Computed values

Task: estimate the PBEsol+SOC result for RhCu7 (Fm-3m).
Answer: density of states within about 0.2 eV of the Fermi level 0.472 states/eV per atom

Task: estimate the r2SCAN+D3(BJ) result for CdIn2SiO6 (R3, #146) (remark: doubtful).
Answer: hole mass (harmonic mean over directions) 1.577 m_e

Q: What does WC give for LiHfIrGe (F-43m, #216) (+4.5% [001]/[110] shear strain)?
A: The calculated band gap is 0.86 eV.

Task: estimate the HISS result for majindeite (Mg2Mo3O8) (remark: doubtful: the cells may differ in a second way, such as a distortion that only some of them made, so their differences needn't come from the stated change).
Answer: volume 11.2 Å³/atom
In experiments on Mg2Mo3O8 (P63mc), the volume is 10.93 Å³/atom (293 K, diffraction).

Task: estimate the PBEsol result for Al3B2As5 (R3m, #160) (-1.2% equibiaxial strain in (10-10)) (remark: without LO-TO splitting).
Answer: top optical phonon 667 cm-1

Task: estimate the HSE06 result for MgYScPt2 (F222).
Answer: density of states within about 0.4 eV of the Fermi level 0.535 states/eV per atom

Q: What does MACE-MPA-0 (machine-learned potential) give for BeHg4SSe4 (R3m, #160)?
A: The lowest optical phonon at the zone centre (negative if imaginary) is 15.77 cm⁻¹.

Q: What does PBEsol give for V2CuGa (P4/mmm)?
A: The resistivity times mean free path, ρλ (in the basal plane) is 6.376 10⁻¹⁶ Ω m² and the resistivity times mean free path, ρλ (along c) is 14.06 10⁻¹⁶ Ω m².

Q: What does HSE06 give for Li2LaAlO4 (I-42m) (remark: without LO-TO splitting)?
A: The top optical phonon is 703 cm-1.

Q: What does r²SCAN give for KLiTe (Pnma, #62) (remark: without LO-TO splitting)?
A: The top optical phonon is 296 cm-1.

Task: estimate the PET-MAD-S 1.6+D3(BJ) (machine-learned potential) result for LiInS2 (P-4m2, #115) (remark: without LO-TO splitting).
Answer: top optical phonon 390 cm-1
As measured, LiInS2 (Pna21) has a highest zone-centre phonon of 400.4 cm⁻¹ (single crystal, polarized infrared reflectivity fit).

Task: estimate the r2SCAN+D3(BJ) result for dolomite-type SrMgC2O6 (+2% equibiaxial strain in (0001)).
Answer: volume 11.5 Å³/atom